Within PET-OMAD-S (machine-learned potential), BaPtS (space group P63/mmc) is found to have a lowest optical phonon at the zone centre (negative if imaginary) of 55.40 cm⁻¹.

Within DFT-r2SCAN, SrLiZn (space group P4/nmm) is found to have a lowest optical phonon at the zone centre (negative if imaginary) of 66.55 cm⁻¹.

Na₂HgSnCl₆ (space group R3) was studied in DFT-HSE06, where its energy of formation equals -1.28 eV per atom.

ordered Cd₀.₁₂₅Hg₀.₅Zn₀.₃₇₅Te (space group P3m1) was studied in Stillinger-Weber (force field), where its lowest optical phonon at the zone centre (negative if imaginary) equals 15.48 cm⁻¹.

Sc₄TiN₄ (space group I4/m) was studied in DFT-r2SCAN, where its volume equals 12.3 Å³ per atom.

Within DFT (LDA), MgScNO (space group P4/mmm) (-1.2% uniaxial strain along [001]) is found to have a volume of 10.1 Å³ per atom.

Within DFT (LDA), CaCo₂SiSb (space group I4mm) ((001) plane strained biaxially by +1.2%) is found to have a density of states within about 0.2 eV of the Fermi level of 0.714 states/eV per atom.

CuInSb (space group P4/nmm) was studied in MACE-MPA-0 (machine-learned potential), where its elastic constant C44 equals 10.81 GPa, its Poisson's ratio (Hill average) equals 0.402, its longitudinal speed of sound in a polycrystal equals 3.151 km/s, its transverse speed of sound in a polycrystal equals 1.278 km/s and its elastic Debye temperature equals 151.0 K.

Mo₃S₃Se₂Te (space group P3m1) was studied in rVV10, where its elastic constant C33 equals 48.78 GPa, its elastic constant C44 equals 6.60 GPa and its Poisson's ratio (Hill average) equals 0.285.

Within DFT-HSE06, Ti₃C₂N (space group P3̄m1) (remark: without LO-TO splitting) is found to have a top optical phonon of 729 cm⁻¹.

Within DFT-HSE06, Hf₂CrIn (space group P4/mmm) is found to have a calculated band gap of 0.00 eV.

Within DFT-PBEsol, TaTiRu4Rh2 (space group P4/mmm) is found to have an energy of formation of -0.33 eV per atom.

Within DFT-HSE06, ZnAg₂TiS₄ (space group I4̄) is found to have a calculated band gap of 2.08 eV.

Within optB88-vdW, HfNbTa2C4 (space group P2/m) is found to have a density of states within about 0.2 eV of the Fermi level of 0.334 states/eV per atom.

Within DFT-PBEsol, SrTaNO2 (space group I4cm) is found to have an elastic Debye temperature of 505.6 K.

Within HSEsol, niobium(IV) sulfide (space group R3m) (constrained to the NbSe₂ lattice) is found to have a density of states within about 0.2 eV of the Fermi level of 0.896 states/eV per atom and a mean Fermi velocity of 2.192 10⁵ m/s.

beta-trisilicon tetranitride (uniaxial ε_[112̄0] = -2.25%, ε⊥ = 0) was studied in DFT-r2SCAN, where its lowest optical phonon at the zone centre (negative if imaginary) equals 174.0 cm⁻¹, its mean electronic relative permittivity equals 3.983 and its long-wavelength refractive index (mean over directions) equals 1.996. As measured, unstrained Si3N4 (P63/m) has an electronic permittivity of 4. As measured, unstrained Si3N4 (β, P63/m) has a refractive index of 2.05 (at 589 nm, least principal value).

Within DFT-PBEsol, YAuF₆ (space group R3̄) is found to have a lowest optical phonon at the zone centre (negative if imaginary) of -102.6 cm⁻¹.

ordered In₀.₂₅Ga₀.₅Al₀.₂₅As (space group Pmm2) ((001) plane strained biaxially by -0.8%) was studied in DFT-HSE06, where its lattice constant a equals 4.053 Å, its lattice constant b equals 4.056 Å, its lattice constant c equals 11.70 Å, its density equals 5.018 g/cm³, its mean distance to the nearest neighbour equals 2.481 Å and its shortest distance from As to its first shell of neighbours equals 2.456 Å.

alpha-nitrogen (N) (pressurized to 1 GPa) was studied in rVV10 (remark: doubtful: two programs disagree under rVV10), where its volume equals 17.4 Å³ per atom.

K₂OsO₂Br₂Cl₂ (space group Fmmm) was studied in MS0 (remark: doubtful: the cell and its end members may not have kept one structure), where its energy of mixing from K2OsO2Cl4 and K2OsO2Br4 in the I4/mmm structure equals 1.516 meV/atom.

Within DFT-r2SCAN, RbNaTeBr₆ (space group P312) (remark: without LO-TO splitting) is found to have a top optical phonon of 198 cm⁻¹.

Within MACE-MPA-0 (machine-learned potential), Pt₆Ge₂S (space group P6̄2m) (remark: doubtful: it relaxed to a cell whose proportions differ from the given one's by over 8%) is found to have a volume of 15.6 Å³ per atom.

Within DFT (LDA), AsVO₄ (space group I4₁/amd) is found to have a mean electron mass of 0.71 electron masses.

Within DFT-PBEsol, BaB₂HfO₆ (space group R3̄c) is found to have a bulk modulus of 99 GPa.

Ga5N2As3 (space group Imm2) was studied in DFT-PBEsol (remark: without LO-TO splitting), where its top optical phonon equals 606 cm⁻¹.

Within HSE06+D3(BJ), Sc4O4IBr3 (space group Cm) is found to have a volume of 19.8 Å³ per atom.

ReAlGe (space group P4/nmm) was studied in DFT-PBEsol, where its shear modulus (Hill average) equals 156.8 GPa, its Young's modulus (Hill average) equals 374.6 GPa, its elastic constant C11 equals 369.5 GPa, its elastic constant C12 equals 128.9 GPa and its elastic constant C13 equals 111.3 GPa.

Sc₂H₂ClBr₃ (space group P3m1) was studied in TASK, where its calculated band gap equals 3.43 eV.

Hf₅Cd (space group P4/mmm) (uniaxial strain ε = +1% along [100]) was studied in r2SCAN+SOC, where its density of states within about 0.2 eV of the Fermi level equals 1.100 states/eV per atom, its energy relative to the unstrained cell equals 0.763 meV/atom and its uniaxial stress, positive in tension equals 1.063 GPa.

Within DFT-r2SCAN, Sc4HfTaCo6 (space group I4/mmm) is found to have a volume of 15.4 Å³ per atom.

Within GAM, Sc2GaAl3 (space group Pmm2) is found to have a volume of 17.4 Å³ per atom.